Computed values

PBE predicts that a 2D slab of antimony telluride (Sb2Te3) (-2% in-plane biaxial strain) has an ionization potential of 4.84 eV. LDA gives a sheet of BiSbSeTe2 (space group C2/m) (1 layer) an enthalpy of formation of -0.19 eV/atom. r²SCAN gives a substitutional Ga impurity at the Al site (Ga(Al)) in cubic V3Al (space group Pm-3n) (doped with 25% gallium) (remark: doubtful) a density of states N(E) averaged over approximately E_F ± 0.4 eV of 1.149 states/eV per atom, a spin polarization P close to the Fermi level of -21.28 % and a net magnetic moment of the simulation cell (spin only) of 7.279 Bohr magnetons. PBE+D3(BJ) predicts that a sheet of Zn2NCl (space group R3m) (2 layers) has a mean distance to the closest neighbouring atom of 2.056 angstrom, a thickness between the outermost atoms of 10.01 angstrom and a mean interlayer spacing ⟨d⟩ of 6.513 angstrom. GFN1-xTB (tight binding) gives the neutral N vacancy (V(N)) (site 4 of 4) in monoclinic Si2GeN4 (space group P2_1/m) (cell size N_atoms = 28) a calculated largest E_g near the Fermi energy of 0.896 eV and a calculated gap between the highest occupied and lowest unoccupied levels of 0.000 eV. PET-OMAD-S (machine-learned potential) gives the (100) surface of epsilon-Ti2N (space group P42/mnm) (9.8 Å film) a surface energy γ of 2.51 J m⁻². PBEsol predicts that a (110)-oriented film of silica (SiO2) (with a thickness of about 11 Å) has an ionization potential of 8.17 eV. LDA+SOC gives trigonal TaWS3Se (space group P3m1) a density of states N(E) averaged over approximately E_F ± 0.4 eV of 0.339 states/eV per atom. PBEsol gives the (100) surface of NaAgO2 (space group C2/m) (5.6 Å film) a surface energy γ of 0.25 J m⁻². SevenNet-l3i5 (machine-learned potential) predicts that orthorhombic LiNO2 (space group Imm2) has an enthalpy of formation of -0.90 eV/atom. Measurements on LiNO2 (phase not stated) find a formation enthalpy of -89 kcal/mol (298 K). PBE gives P substituting for O (site 4 of 6) in CdZn5O6 (space group P3m1) (1 in 18) a lattice parameter a of 3.358 angstrom, a length of lattice vector c of 16.61 angstrom, an avg. dopant–NN distance (4 neighbors) of 2.294 angstrom and a volume change per atom of 3.179 %. HSE06 gives a substitutional Tl impurity at the Pb site (Tl(Pb)) in a sheet of lead iodide (PbI2) (1/12 substitution) a CBM depth below vacuum of 5.69 eV. r²SCAN predicts that the neutral N vacancy (V(N)) (site 1 of 4) in tetragonal Hf8N5 (space group P-4m2) (Hf-rich environment, 26 atoms per supercell) has a formation enthalpy of 0.12 eV. LDA gives orthorhombic Mg5ZnO6(010) surface (space group Cmmm) (19.0 Å thick) a CBM depth below vacuum of 2.21 eV. PBE gives the (0001) surface of hcp Al (space group P63/mmc) (9.4 Å film) a mean distance to the closest neighbouring atom of 2.855 angstrom, a film thickness t from the outermost nuclear positions of 7.044 angstrom and a minimum interatomic distance of 2.855 angstrom. PBE predicts that tetragonal CsLiTeO4 (space group I-4) has a lattice parameter a of 6.033 angstrom, a length of lattice vector c of 8.212 angstrom, a crystallographic density D_x of 3.682 g/cm³, a mean distance to the closest neighbouring atom of 2.047 angstrom and a minimum interatomic distance of 1.845 angstrom. LDA gives orthorhombic TiRuO4(010) surface (space group Cmmm) (6.7 Å thick) (remark: doubtful) an electron work function of 6.15 eV. WC gives cubic MoCoSi (space group F-43m) a largest local spin magnetic moment μ_spin of 0.328 Bohr magnetons. HSE06 gives monoclinic Ga2Al3As2Sb3 (space group Cm) a calculated band gap of 1.13 eV. MACE-MPA-0 (machine-learned potential) predicts that rhombohedral Ca2NI(11-20) surface (space group R-3m) (7.5 Å thick) has a surface energy γ of 0.54 J m⁻². LDA predicts that rhombohedral CdNiO2 (space group R-3m) has a largest local spin magnetic moment μ_spin of 1.435 Bohr magnetons. PBEsol gives the (11-20) surface plane of rhombohedral zinc germanium nitride (ZnGeN2) (space group R3m) (9.5 Å thick) a CBM depth below vacuum of 5.10 eV. HSE06@PBE predicts that a sheet of 3R-MoS2 (space group R3m) (2 layers) (remark: doubtful) has a CBM depth below vacuum of 3.78 eV. Experiment gives MoS2 (P63/mmc) an electron affinity of 4 eV. HSE06@PBE predicts that trigonal Cd2ZnTe3(11-20) surface (space group P3m1) (9.2 Å thick) has a calculated direct band gap of 2.120 eV. PET-OMat-S (machine-learned potential) gives neutral antisite Ge on the Si sublattice (Ge(Si)) (site 1 of 2) in monoclinic ordered Ge0.25Si0.75O2 (space group C2) (relative to the pure elements, supercell of 24 atoms) a formation enthalpy of 3.69 eV. HSE06@PBE predicts that monoclinic ordered In0.6Ga0.4N (space group Cm) has a calculated largest E_g near the Fermi energy of 1.123 eV and a calculated gap between the highest occupied and lowest unoccupied levels of 1.123 eV. PBEsol gives hexagonal WSn2(0001) surface (space group P6_222) (5.0 Å thick) a calculated band gap of 0.00 eV. PBEsol gives a substitutional Al impurity at the Zn site (Al(Zn)) (site 2 of 2) in orthorhombic MgZn2O3 (space group Imm2) (+1% (100) biaxial strain ({110} of the parent cubic lattice), 25% Al-doped) a calculated largest E_g near the Fermi energy of 1.487 eV and a calculated gap between the highest occupied and lowest unoccupied levels of 0.000 eV. As measured, MgZn2O3 (alloy, P63mc) has a band gap of 3.99 eV (film, optical transmission). LDA predicts that a neutral As-on-Sb antisite in Al4Sb3As (space group P-43m) (32-atom cell) has a calculated largest E_g near the Fermi energy of 0.748 eV and a calculated gap between the highest occupied and lowest unoccupied levels of 0.748 eV. PBEsol predicts that tetragonal HfZr2N3(001) surface (space group I4/mmm) (6.9 Å thick) (remark: doubtful: it includes the strain energy of another functional's geometry) has a surface energy γ of 1.67 J m⁻². B3LYP gives Zn substituting for Cu in CsCuO2 (space group Cmcm) (12.5% Zn) a calculated gap between the highest occupied and lowest unoccupied levels of 2.296 eV, a net magnetic moment of the simulation cell (spin only) of 1 Bohr magnetons and a largest local spin magnetic moment μ_spin of 0.225 Bohr magnetons. PET-OMat-S (machine-learned potential) predicts that neutral antisite Ta on the Mo sublattice (Ta(Mo)) (site 1 of 2) in trigonal TaMoN2 (space group P-3m1) (relative to the pure elements, supercell of 32 atoms) has a formation enthalpy of -1.01 eV.